{"compound": "CaCdSi2O6", "space_group": "C2/c", "system": "neutral O vacancy (site 1 of 3), 40-atom cell, from the pure elements", "method": "r²SCAN+rVV10", "remark": "doubtful: it includes the strain energy of another functional's geometry", "ΔE_f [eV]": 6.5}
{"compound": "ScTaGa2Si2(100) slab", "space_group": "C2, No. 5", "system": "4.5 Å thick film", "method": "DFT (PBE)", "mean nearest-neighbour (NN) spacing [Å]": 2.623, "slab thickness between the outermost nuclei [Å]": 3.096, "shortest nearest-neighbor distance [Å]": 2.577}
{"compound": "AgReO4(001) slab", "space_group": "I41/a, No. 88", "system": "14.5 Å thick film", "method": "HSEsol", "electron affinity χ [eV]": 4.8}
{"compound": "ordered Ge0.25Si0.75", "space_group": "R3m, No. 160", "method": "DFT (PBEsol)", "calculated VBM–CBM gap [eV]": 0.4}
{"compound": "Al3P2As(010) slab", "space_group": "Imm2, No. 44", "system": "11.8 Å thick film", "method": "DFT (PBEsol)", "calculated E_g (direct) [eV]": 1.516}
{"compound": "SrZn2N2(11-20) slab", "space_group": "P-3m1, No. 164", "system": "5.4 Å thick film", "experiment": "bulk SrZn2N2 (P-3m1): band gap 1.6 eV (powder)", "method": "DFT (r2SCAN)", "calculated E_g (direct) [eV]": 0.408}
{"compound": "WMoAs2I2", "space_group": "Pm, No. 6", "system": "freestanding sheet, layer number N = 1", "method": "PBE+D3(BJ)", "formation enthalpy [eV/atom]": 0.1}
{"compound": "KMgAs(100) slab", "space_group": "P4/nmm, No. 129", "system": "11.4 Å thick film", "method": "HSE06@PBE", "calculated E_g (direct) [eV]": 1.491}
{"compound": "CrPt3Se8", "space_group": "P2/m, No. 10", "system": "freestanding sheet, 2-layer stack", "method": "DFT (LDA)", "net spin moment [μ_B/atom]": 0.2}
{"compound": "alpha-GeSe", "experiment": "volume 22.57 Å³/atom (diffraction)", "method": "rev-vdW-DF2", "mean atomic volume [A^3/atom]": 24}
{"compound": "HfZrO4", "space_group": "I41/a", "method": "GW (G₀W₀@PBE)", "calculated VBM–CBM gap [eV]": 5.9}
{"compound": "ordered In0.5Ga0.5Te", "space_group": "I222, No. 23", "method": "MACE-MPA-0 (machine-learned potential)", "mean atomic volume [A^3/atom]": 31}
{"compound": "Cu2ZnSnS4", "space_group": "I-4, No. 82", "system": "neutral Zn vacancy (V_Zn), supercell of 32 atoms", "method": "LDA+U", "remark": "doubtful: the moment doesn't fit the electron count, so bands are partly filled on this k-mesh", "total magnetization of the cell [μ_B]": 0.577, "largest local magnetic moment (spin contribution) [μ_B]": 0.033}
{"compound": "RhO2(001) slab", "space_group": "P42/mnm, No. 136", "system": "7.7 Å thick film", "method": "PBE+rVV10L", "WF [eV]": 5.4}
{"compound": "MnCoPdNi(110) slab", "space_group": "Pmm2, No. 25", "system": "8.5 Å thick film", "method": "DFT (PBE)", "net spin moment [μ_B/atom]": 1.6}
{"compound": "3R-MoS2", "space_group": "R3m", "system": "sheet, 1 layer", "method": "LAK", "CBM effective mass [mₑ]": 0.45}
{"compound": "Fe3Ni", "system": "(111) surface slab, ca. 8 Å thick", "method": "DFT (PBEsol)", "lattice parameter a [Å]": 4.952, "mean nearest-neighbour (NN) spacing [Å]": 2.465, "thickness d from the bottommost to the topmost atom [Å]": 6.139}
{"compound": "Ta3CN2", "space_group": "Ama2", "system": "(010) surface, 13.5 Å film", "method": "DFT (PBE)", "remark": "doubtful: it includes the strain energy of another functional's geometry", "surface energy γ [J m⁻²]": 3.5}
{"compound": "PdNiSi(11-20) slab", "space_group": "P3m1, No. 156", "system": "7.9 Å thick film", "method": "DFT (r2SCAN)", "WF [eV]": 4.9}
{"compound": "rock-salt LiCl", "space_group": "Fm-3m, No. 225", "experiment": "formation enthalpy -408.5 kJ/mol (compiled standard enthalpy)", "method": "DFT (r2SCAN)", "formation enthalpy [eV/atom]": -2.1}
{"compound": "rhombohedral graphite (C)", "space_group": "R-3m", "system": "N substituting for C, 1 in 32", "method": "rev-vdW-DF2", "lattice parameter a [Å]": 2.461, "length of lattice vector c [Å]": 9.918, "mean dopant–neighbour distance over the 3 closest atoms [Å]": 1.409, "relative change in volume per atom [%]": -1.019}
{"compound": "ordered Ga0.8Al0.2As(11-20) slab", "space_group": "R3m, No. 160", "system": "4.1 Å thick film", "method": "DFT (r2SCAN)", "remark": "doubtful: it includes the strain energy of another functional's geometry", "surface energy γ [J m⁻²]": 0.6}
{"compound": "GaAlO3", "space_group": "R3c, No. 161", "system": "substitutional In impurity at the Ga site (In_Ga), substitution level 1/8", "experiment": "GaAlO3 (alloy, R-3c): band gap 6.45 eV (film, XPS energy-loss onset)", "method": "PBE0@PBE", "calculated widest gap in the density of states around E_F [eV]": 5.787, "calculated E_gap (HOMO-LUMO) [eV]": 5.787}
{"compound": "Hf4Te7S", "system": "sheet", "method": "DFT (r2SCAN)", "remark": "doubtful: the cell and its end members may not have kept one structure", "E_mix (reference: HfS2 and HfTe2 sheets of the same type) [meV per atom]": 4.211}
{"compound": "Au3Li", "space_group": "Pm-3m", "system": "(111) surface, 9.2 Å film", "method": "DFT (PBEsol)", "WF [eV]": 4.7}
{"compound": "Cu(311) slab", "system": "12.8 Å thick film", "method": "DFT (LDA)", "mean nearest-neighbour (NN) spacing [Å]": 2.445, "slab thickness between the outermost nuclei [Å]": 11.51, "shortest nearest-neighbor distance [Å]": 2.413}
{"compound": "ordered Zr0.5Ti0.5N(010) slab", "space_group": "Pmmn, No. 59", "system": "6.6 Å thick film", "method": "SevenNet-0 (machine-learned potential)", "surface energy γ [J m⁻²]": 1.4}
{"compound": "CaHF(110) slab", "space_group": "F-43m, No. 216", "system": "11.6 Å thick film", "method": "DFT (PBE)", "slab thickness between the outermost nuclei [Å]": 9.804, "shortest nearest-neighbor distance [Å]": 2.235}
{"compound": "TiNbB2", "space_group": "Amm2, No. 38", "system": "neutral Ti vacancy (V_Ti), pure-element reservoirs, 28-atom supercell", "method": "DFT (r2SCAN)", "ΔE_f [eV]": 5.1}
{"compound": "MnFePdNi(110) slab", "space_group": "P4mm, No. 99", "system": "3.8 Å thick film", "method": "PW91", "net spin moment [μ_B/atom]": 2.0}
{"compound": "SnGeSiN4", "space_group": "Cc, No. 9", "system": "neutral N vacancy (V_N) (site 2 of 4), supercell of 28 atoms", "method": "DFT (PBEsol)", "average nearest-neighbor outward relaxation at the defect site [Å]": -0.092, "maximum atomic displacement in the host lattice [Å]": 0.440}
{"compound": "Mg3ZnO4", "space_group": "P2/m", "method": "hybrid DFT (HSE06)", "calculated widest gap in the density of states around E_F [eV]": 4.755, "calculated E_gap (HOMO-LUMO) [eV]": 4.755}